HfZrTiO$_{6}$ [P3m1, trigonal]; GGA-PBEsol; volume 10.2 Å³ per atom
Mn$_{6}$TeSe$_{5}$ [R32, rhombohedral]; MACE-MPA-0 (machine-learned potential); shear modulus (Hill average) 24.87 GPa; Young's modulus (Hill average) 64.28 GPa; Poisson's ratio (Hill average) 0.292; longitudinal speed of sound in a polycrystal 3.855 km/s; transverse speed of sound in a polycrystal 2.089 km/s; elastic Debye temperature 252.8 K
PdPtNi6 [P4/mmm]; WC; density of states within about 0.2 eV of the Fermi level 1.564 states/eV per atom; spin polarisation near the Fermi level -70.90 %; largest spin moment on one atom 0.732 μB
PdAgCu$_{2}$ [P4/mmm, tetragonal], biaxially strained by -1.5% in the (001) plane; EAM (force field); energy relative to the unstrained cell 1.056 meV/atom; mean in-plane stress, positive in tension -0.890 GPa
tungsten trioxide (WO$_{3}$) [Pm$\bar{3}$m, cubic]; r2SCAN+SOC; shear modulus (Hill average) 137.9 GPa; Young's modulus (Hill average) 350.7 GPa; elastic constant C11 667.6 GPa; elastic constant C12 50.75 GPa; elastic constant C44 74.89 GPa
NiAgAl6 [P-6m2]; GGA-PBE; volume 16.6 Å³ per atom
rock salt lithium chloride; HSE06@PBE; calculated smallest direct gap 7.801 eV; vs experiment: band gap 9.4 eV (NaCl structure)
ordered Ge$_{0.1}$Si$_{0.9}$ [R3m, rhombohedral], biaxially strained by +3% in the (0001) plane; LDA; strain normal to the (0001) plane -1.236 %
bridgmanite (magnesium metasilicate) [Pnma, orthorhombic], +1.5% axial strain in the [100] direction; GGA-PBEsol; volume 8.3 Å³ per atom; vs experiment: unstrained MgSiO3 (Pnma): volume 8.12 Å³/atom (diffraction)
CuSnO$_{2}$, nanosheet; GGA-PBEsol; lattice constant a 3.781 Å; mean distance to the nearest neighbour 1.999 Å; height between the outermost atoms 1.528 Å; shortest distance from Cu to its first shell of neighbours 1.920 Å; longest distance from Cu to its first shell of neighbours 1.920 Å
Sc$_{5}$InN$_{6}$ [C2/m, monoclinic], (001) in-plane biaxial strain of +3%, no out-of-plane cell relaxation; GGA-PBEsol (remark: doubtful: the k-points may have missed a band edge, or a crossing of bands); electron effective mass 0.41 electron masses
Ag$_{2}$CuNbO$_{4}$ [P$\bar{6}$m2, hexagonal]; LAK (remark: doubtful: it includes the strain energy of another functional's geometry); formation energy -1.27 eV per atom
FeCoNiPt [P4/mmm, tetragonal]; GGA-PBEsol; volume 12.0 Å³ per atom
PrBiTe$_{2}$Cl$_{2}$ [P4mm, tetragonal], -0.5% axial strain in the [110] direction; PBE+D3(BJ); largest spin moment on one atom 1.938 μB
Cs$_{4}$PbNi$_{3}$F$_{12}$ [R$\bar{3}$m, rhombohedral]; PBE+U; largest spin moment on one atom 1.830 μB
BaAu$_{4}$P$_{2}$ [R$\bar{3}$m, rhombohedral]; GGA-PBE; formation energy -0.28 eV per atom